First-principles data

With AM05, we obtain for CTGS (CTGS) a calculated min. direct gap of 4.17 eV.
In the lab, Fe2GeO4 (Fd-3m) shows an optical gap of 2.3 eV (spinel, single crystal, approximate, optical absorption edge). Calculations on spinel iron orthogermanate (structure from r2SCAN with a Hubbard U correction) with r2SCAN0 yield a calculated min. direct gap of 3.23 eV.
When CsBi4Te6 (C2/m) is measured, the band gap is 0.1 eV (approximate value). With RPBE, we obtain for CsBi4Te6 (space group C2/m) (remark: it relaxed far from the starting structure) a calculated min. direct gap of 0.66 eV.
Measurements on NaInO2 (R-3m) find an optical gap of 3.85 eV (from a Tauc plot, at an unstated temperature, by diffuse reflectance, on a powder). With G0W0 from r2SCAN, plus r2SCAN's shift by spin-orbit coupling, we obtain for rhombohedral NaInO2 (sodium indate) (space group R-3m) (with r2SCAN cell and atomic positions) a calculated min. direct gap of 4.31 eV.
Calculations on orthorhombic Ga2S5Sn2 (space group Pna2_1) (with r2SCAN cell and atomic positions) with B3LYP yield a calculated min. direct gap of 2.89 eV.
With HSE06, we obtain for ErVO4 (space group I41/amd) (remark: 4f levels left out) a calculated min. direct gap of 4.58 eV.
Measurements on LiCuVO4 (Imma) find an optical gap of 2.15 eV (single crystal, along b, ellipsometry on cooling). Calculations on LiCuVO4 (space group Imma) with HSE06 yield a calculated min. direct gap of 3.62 eV.
With QSGW with the vertex, we obtain for Li2O (space group Fm-3m) (on the r2SCAN structure) a calculated min. direct gap of 9.56 eV.
Calculations on Rb2Zn3(SeO3)4 (space group P21/c) (on the r2SCAN structure) with PBEsol-1/2 yield a calculated min. direct gap of 5.55 eV.
When CdSe (F-43m) is measured, the band gap is 1.7 eV (sphalerite, 300 K, direct). Calculations on cubic cadmium selenide (space group F-43m) with r2SCAN0 yield a calculated min. direct gap of 2.40 eV.
With HSE06+D3, we obtain for CaAl2Si2O7(OH)2·H2O (space group Cmcm) a calculated min. direct gap of 7.36 eV.
With PBE0, we obtain for hexagonal BaFe12O19 (barium hexaferrite) (space group P6_3/mmc) a calculated min. direct gap of 3.91 eV.
Measurements on GaSb (F-43m) find a band gap of 0.68 eV (300 K). With PBE0, we obtain for cubic gallium antimonide a calculated min. direct gap of 1.34 eV.
In the lab, LiInTe2 (I-42d) shows a band gap of 1.5 eV (tetragonal, direct). With G0W0 from PBE, we obtain for chalcopyrite lithium indium telluride (r2SCAN+rVV10 optimized structure) a calculated min. direct gap of 2.49 eV.
Calculations on cubic perovskite potassium zinc fluoride with HSE06+D3 yield a calculated min. direct gap of 8.11 eV.
With r2SCAN0, we obtain for Sr2PbO4-type cadmium stannate a calculated min. direct gap of 3.32 eV.
With CAM-B3LYP, we obtain for monoclinic InRbS2 (space group C2/c) (r2SCAN+rVV10 optimized structure) a calculated min. direct gap of 5.95 eV.
In experiments on LiInS2 (Pna21), the band gap is 3.57 eV (298 K). With r2SCAN0, we obtain for β-NaFeO2-type lithium thioindate (with r2SCAN cell and atomic positions) a calculated min. direct gap of 4.27 eV.
In experiments on BiOBr (P4/nmm), the smallest direct gap is 3.0 eV (293 K, optical absorption). Calculations on tetragonal bismuth oxybromide (space group P4/nmm) with PBE yield a calculated min. direct gap of 2.70 eV.
Experiment gives CuInS2 (I-42d) a band gap of 1.5 eV (chalcopyrite, 298 K). With r2SCAN0, we obtain for chalcopyrite CuInS2 (space group I-42d) a calculated min. direct gap of 2.24 eV.
Calculations on monoclinic CuIn3K2Se6 (space group C2/c) with revPBE+D3 (remark: it relaxed far from the starting structure) yield a calculated min. direct gap of 0.89 eV.
With LAK, we obtain for pyrochlore yttrium dititanate (space group Fd-3m) (with r2SCAN cell and atomic positions) a calculated min. direct gap of 3.49 eV.
With LC-ωPBE, we obtain for LiBa4Ga5Se12 (space group P-421c) (on the r2SCAN+rVV10 structure) a calculated min. direct gap of 7.65 eV.
In the lab, AgNbO3 (Pbcm) shows a band gap of 2.8 eV (polycrystal, UV-vis absorption). Calculations on orthorhombic silver niobate (space group Pbcm) (with r2SCAN cell and atomic positions) with HSE06 with spin-orbit coupling yield a calculated min. direct gap of 3.14 eV.